Simulation summary

## GaV2N MAX phase, ε_[0001] = -2%, uniaxial
DFT-PBEsol results
V/N: 11.4 Å³ per atom

## CoCl2, nanosheet, uniaxially strained by +1.5% along a shortest lattice vector
PW91 results
electron affinity (EA): 6.08 eV

## NbVC2 [P-6m2]
DFT-PBE results
net spin moment: 0.16 Bohr magnetons per atom

## VTiSi4 [Amm2], biaxially strained by +1.2% in the (010) plane
vdW-DF-cx results
remark: doubtful: the k-mesh, or the interpolation on it, may be too coarse
density of states within about 0.2 eV of the Fermi energy: 0.498 states/eV per atom

## LaNi2BiSi [I4mm]
RPBE results
remark: doubtful: it includes the strain energy of another functional's geometry
ΔHf: -0.45 eV/atom

## WTaCN [P3m1]
r²SCAN+rVV10 results
DOS at EF: 0.176 states/eV per atom

## TiW [Pm-3m]
DFT-PBE results
V/N: 16.1 Å³ per atom

## SnSi5Ge6 [Pmm2], ε_[010] = -0.75%, uniaxial
DFT (LDA) results
E_strained − E_unstrained: 0.557 meV per atom
uniaxial normal stress (compression negative): -1.110 GPa

## Nb2C [P-3m1], (0001) biaxial strain, ε∥ = +1%, ε⊥ = 0
DFT-PBEsol results
average nearest-neighbor distance: 2.192 angstrom
min. C–1NN distance: 2.192 angstrom
d_max from C to its first coordination shell: 2.192 angstrom

## In2AlSb3 [Imm2]
DFT-PBE results
V/N: 34.5 Å³ per atom

## Bi2Te2S, nanosheet
PBE+D3(BJ) results
remark: doubtful
ionization potential: 5.29 eV

## Al3PAsSb [P3m1]
DFT-PBEsol results
effective mass of electrons: 0.33 m₀

## InBSb2 [P-4m2], biaxially strained by -2% in the (001) plane
DFT-r2SCAN results
V/N: 25.3 Å³ per atom

## SnNa4O3 [Cc]
DFT-PBEsol results
hole eff. mass (directional harmonic avg.): 1.891 m₀

## NbYO4 [P-4m2], under 15 GPa
DFT-r2SCAN results
volumetric strain: -6.793 %

## Ba2TiRuO6 [P4/mmm], on the lattice of Sr2TiRuO6
DFT (LDA) results
average nearest-neighbor distance: 2.073 angstrom
average of the 12 shortest interatomic distances from the Ba site: 2.724 angstrom

## ordered W0.5Mo0.5GeSi [Amm2], biaxially strained by +1% in the (001) plane
DFT-PBEsol results
remark: doubtful
density of states within about 0.2 eV of the Fermi energy: 0.148 states/eV per atom

## Ag3CuCo2Sn2 [Amm2]
DFT-PBEsol results
net spin moment: 0.30 Bohr magnetons per atom

## NbTaO5 [Pm]
DFT-r2SCAN results
remark: doubtful: it includes the strain energy of another functional's geometry
ΔHf: -2.91 eV/atom

## ordered PbZr0.5Hf0.5Se3 [Cm]
GW (G₀W₀@PBE) results
theoretical minimum vertical band gap: 2.157 eV

## MnCoB2 [Pmn21], +0.5% uniaxial strain along [100]
DFT (LDA) results
density of states within about 0.2 eV of the Fermi energy: 0.469 states/eV per atom
spin polarization around the Fermi energy: -52.27 %
largest on-site spin moment: 1.833 μB

## ordered Sn0.25Si0.75C [P3m1]
DFT-PBEsol results
elastic constant C33: 473.8 GPa
elastic constant C44: 119.3 GPa

## GeSi3O8 [Cmmm]
DFT-PBE results
remark: without LO-TO splitting
highest Γ-point phonon frequency: 877 cm-1

## Hf2VTiN4 [Cmmm], on the lattice of Hf2ZrTiN4
DFT-PBEsol results
net spin moment: 0.13 Bohr magnetons per atom

## Ni9BaSi4 [I4/mcm]
DFT-PBE results
net spin moment: 0.00 Bohr magnetons per atom

## cubic CaF2, (001) biaxial strain, ε∥ = -3%, ε⊥ = 0
GW (G₀W₀@LDA) results
theoretical minimum vertical band gap: 11.62 eV
experiment: unstrained CaF2 (Fm-3m): smallest direct gap 12.1 eV (far-UV reflectance)

## Al3Ga3NAs5 [Pm], ε_[001] = +2.4%, uniaxial
PET-MAD-S 1.6 (machine-learned potential) results
V/N: 20.6 Å³ per atom

## NiSi2 [Fm-3m]
DFT-PBE results
lowest optical-branch frequency at the BZ center (negative for an imaginary mode): 297.0 cm-1

## Al4Cu3LiO8 [C2], (010) biaxial strain, ε∥ = -1.5%, ε⊥ = 0
DFT-PBEsol results
E_strained − E_unstrained: 5.078 meV per atom
average in-plane stress (tensile positive): -4.490 GPa

## 3R beta-In2Se3
PBE+D3(BJ) results
density of states within about 0.2 eV of the Fermi energy: 0.102 states/eV per atom

## RuBiO3 [R3c]
SevenNet-l3i5 (machine-learned potential) results
V/N: 12.8 Å³ per atom

## B2 AlRu
DFT-r2SCAN results
V/N: 13.3 Å³ per atom
experiment: volume 13.39 Å³/atom (diffraction)